DFT results

Compound & Symmetry & experiment & Theory & Result \\
\hline
KCr2O3 & R-3m & - & r2SCAN & largest atomic moment 2.90 μB; magnetisation 0.00 T; size of the spin polarisation at Fermi level 0.0 % \\
monoclinic MnSbO$_{4}$ & P2/c & - & PBEsol & magnetic moment 0.0 μB/atom \\
monoclinic AgBi$_{2}$Se$_{3}$Cl & P2$_{1}$/m & volume 25.25 Å³/atom (diffraction) & PBE & volume 27 Å³/atom \\
Ta7Te4 & I-4m2 & - & PBE & volume 27 Å³/atom \\
(SBr2)(POBr3) & P21/m & - & r2SCAN+D4 & density 3.25 g/cm³; energy above competing phases 72 meV/atom \\
cubic double perovskite Ba$_{2}$YNbO$_{6}$ & - & band gap 3.8 eV (powder, diffuse reflectance), density 6.11 g/cm³ & r2SCANh & calculated least direct gap 4.38 eV; density 6.10 g/cm³; energy above competing phases -69 meV/atom \\
LaOF & Pnma & - & r2SCAN & magnetic moment 0.0 μB/atom \\
paraelectric Sn$_{2}$P$_{2}$Se$_{6}$ & P2$_{1}$/c & - & HSE06+D3 & formation energy -0.3 eV/atom \\
tetragonal Ac$_{2}$FeAlO$_{6}$ & P4/mbm & - & r2SCAN+U & volume 12 Å³/atom \\
orthorhombic Cs$_{2}$AgIBr$_{2}$ & Cmc2$_{1}$ & Cs2AgIBr2 (Pnma): band gap 3.53 eV (powder, UV-vis absorption) & HSEsol & calculated least direct gap 3.42 eV; calculated band gap with spin-orbit coupling 3.33 eV; density 3.78 g/cm³; energy above competing phases 88 meV/atom \\
orthorhombic MgMnSe$_{2}$ & P222$_{1}$ & - & r2SCAN & volume 20 Å³/atom \\
rhombohedral Mn$_{3}$Rh$_{5}$Sb$_{2}$ & R$\bar{3}$m & - & r2SCAN & largest atomic moment 4.04 μB; magnetisation 1.22 T; size of the spin polarisation at Fermi level 35 %; lead of parallel spins over the best other order 22 meV per magnetic atom \\